Task: estimate the r²SCAN result for Br on the S site (site 1 of 3) in AgCu2PS4 (Pmn21, no. 31) (on 1 of 16 sublattice sites).
Answer: lattice parameter along the a axis 7.628 Å, lattice parameter b 6.492 Å, lattice parameter c 6.136 Å, mean dopant–neighbour distance over the 4 closest atoms 2.647 Å and change in cell volume per atom 2.846 %

Q: What does GGA-PBEsol give for Sb on the Al site (12-fold site) in Fe-Al compound Fe5Al8 (I-43m, no. 217) (on 1 of 16 sublattice sites)?
A: The lattice parameter along the a axis is 8.779 Å, the mean dopant–neighbour distance over the 12 closest atoms is 2.698 Å and the change in cell volume per atom is 1.881 %.

In the lab, VRu2Ga (Fm-3m) shows a = 5.989 Å.
Q: What does r²SCAN give for full-Heusler VRu2Ga?
A: The lattice parameter along the a axis is 5.973 Å, the ρ is 10.06 g/cm^3, the average nearest-neighbour interatomic distance is 2.587 Å and the minimum distance between any two atoms is 2.587 Å.

Q: What does HSE06+D3 give for Hf3Zr2Se10 (hafnium zirconium selenide) (C2/m, no. 12)?
A: The lattice parameter along the a axis is 23.24 Å, the lattice parameter b is 3.756 Å, the lattice parameter c is 9.058 Å, the ρ is 6.494 g/cm^3, the average nearest-neighbour interatomic distance is 2.664 Å and the β (conventional cell) is 102.8 degrees.

Q: What does GGA-PBEsol give for the Fe-Al compound Fe2Al (I41/amd, no. 141)?
A: The lattice parameter along the a axis is 3.566 Å, the lattice parameter c is 22.31 Å, the ρ is 6.491 g/cm^3, the average nearest-neighbour interatomic distance is 2.522 Å and the minimum distance between any two atoms is 2.522 Å.

Task: estimate the GGA-PBEsol result for P on the Si site (site 6 of 6) in SnGe3Si6 (R3m, no. 160) (on 1 of 42 sublattice sites).
Answer: lattice parameter along the a axis 3.979 Å, lattice parameter c 48.44 Å, mean dopant–neighbour distance over the 4 closest atoms 2.373 Å and change in cell volume per atom -0.297 %

Task: estimate the r²SCAN+D3(BJ) result for Ta4Mo4S2Se13I (Cm).
Answer: lattice parameter along the a axis 11.70 Å, lattice parameter b 6.749 Å and lattice parameter c 14.24 Å

Task: estimate the r²SCAN result for Bi on the Se site (site 3 of 4) in MgCd5Se4Te2 (P3m1, no. 156) (on 1 of 12 sublattice sites).
Answer: lattice parameter along the a axis 4.429 Å, lattice parameter c 21.90 Å, mean dopant–neighbour distance over the 4 closest atoms 2.854 Å and change in cell volume per atom 1.543 %

In experiments on Li5Tl2 (R-3m), a = 4.716, c = 20.399 Å (diffraction).
Task: estimate the r²SCAN result for Li5Tl2 (R-3m).
Answer: lattice parameter along the a axis 4.666 Å and lattice parameter c 20.36 Å

Q: What does r²SCAN give for Mo on the Ta site (site 3 of 4) in Ta-W compound TaW (P-1, no. 2) (on 1 of 16 sublattice sites)?
A: The lattice parameter along the a axis is 5.362 Å, the lattice parameter b is 5.571 Å, the lattice parameter c is 9.507 Å, the mean dopant–neighbour distance over the 14 closest atoms is 2.976 Å and the change in cell volume per atom is -0.452 %.

Q: What does r²SCAN+rVV10 give for O substituting for Cl (site 2 of 4) in GaAlCl4 (P21/c) (1 in 16)?
A: The lattice parameter along the a axis is 7.113 Å, the lattice parameter b is 9.353 Å, the lattice parameter c is 11.91 Å, the mean dopant–nearest-neighbour distance is 1.752 Å and the change in cell volume per atom is -1.515 %.

Q: What does GGA-PBEsol give for the Yb-Ag compound Yb5Ag3 (Fmmm, no. 69)?
A: The lattice parameter along the a axis is 10.85 Å, the lattice parameter b is 10.87 Å and the lattice parameter c is 14.18 Å.

Task: estimate the GGA-PBEsol result for AgSeF5 (Cc, no. 9).
Answer: lattice parameter along the a axis 8.281 Å, lattice parameter b 6.611 Å and lattice parameter c 8.602 Å

Q: What does r²SCAN+D3(BJ) give for Hf2Sn2S7Se (P3m1, no. 156)?
A: The lattice parameter along the a axis is 3.660 Å and the lattice parameter c is 23.91 Å.

Q: What does r²SCAN give for Nb on the vanadium site (site 2 of 2) in YInV2O8 (yttrium indium vanadium oxide) (I-4m2, no. 119) (on 1 of 6 sublattice sites)?
A: The lattice parameter along the a axis is 7.019 Å, the lattice parameter c is 6.332 Å, the mean dopant–neighbour distance over the 4 closest atoms is 1.828 Å and the change in cell volume per atom is 1.815 %.

When NiAs (P63/mmc) is measured, a = 3.6, c = 5 Å (NiAs type).
Q: What does r²SCAN give for niccolite (nickel monoarsenide)?
A: The lattice parameter along the a axis is 3.602 Å and the lattice parameter c is 5.008 Å.

Q: What does r²SCAN give for the Ti-Ir-Rh compound Ti3IrRh2 (P4/mmm, no. 123)?
A: The lattice parameter along the a axis is 2.941 Å, the lattice parameter c is 10.24 Å, the ρ is 10.15 g/cm^3, the average nearest-neighbour interatomic distance is 2.678 Å and the minimum distance between any two atoms is 2.666 Å.

Task: estimate the r²SCAN result for Bi substituting for Al in rhombohedral LaAlO3 (R-3c) (1 in 8).
Answer: lattice parameter along the a axis 5.510 Å, lattice parameter c 13.35 Å, mean dopant–neighbour distance over the 6 closest atoms 2.228 Å and change in cell volume per atom 7.260 %

Q: What does r²SCAN give for the Ti-Cu-Al compound Ti2CuAl4 (R3m, no. 160)?
A: The lattice parameter along the a axis is 2.826 Å, the lattice parameter c is 47.41 Å, the ρ is 4.058 g/cm^3, the average nearest-neighbour interatomic distance is 2.740 Å and the minimum distance between any two atoms is 2.576 Å.

Q: What does rev-vdW-DF2 give for InSbSeTe2 (Cm, no. 8)?
A: The lattice parameter along the a axis is 7.357 Å, the lattice parameter b is 4.250 Å, the lattice parameter c is 19.37 Å, the ρ is 6.325 g/cm^3, the average nearest-neighbour interatomic distance is 2.930 Å and the average distance from In to its 6 nearest neighbors is 2.977 Å.

Q: What does r²SCAN give for an ultrathin sheet of HfNbSn2S8 (hafnium niobium tin sulfide)?
A: The lattice parameter along the a axis is 3.591 Å, the lattice parameter b is 12.70 Å and the vertical distance between the top and bottom atoms is 3.045 Å.

Q: What does HSE give for As on the Sn site (2-fold site) in CaSn2O4 (calcium tin oxide) (Imma, no. 74) (25% As-doped)?
A: The lattice parameter along the a axis is 6.131 Å, the lattice parameter b is 7.642 Å, the lattice parameter c is 9.533 Å, the mean dopant–neighbour distance over the 2 closest atoms is 1.805 Å and the change in cell volume per atom is 3.370 %.

Task: estimate the r²SCAN result for Pb on the Sn site in Nb-Ir-Sn compound Nb6IrSn (Pm-3, no. 200) (on 1 of 4 sublattice sites).
Answer: lattice parameter along the a axis 5.225 Å, mean dopant–neighbour distance over the 12 closest atoms 2.967 Å and change in cell volume per atom 0.376 %

Q: What does HSE give for Cd on the La site in lanthanum(III) tungstate (La2W3O12) (C2/c, no. 15) (on 1 of 4 sublattice sites)?
A: The lattice parameter along the a axis is 8.038 Å, the lattice parameter b is 11.90 Å, the lattice parameter c is 11.60 Å, the mean dopant–neighbour distance over the 8 closest atoms is 2.567 Å and the change in cell volume per atom is -0.283 %.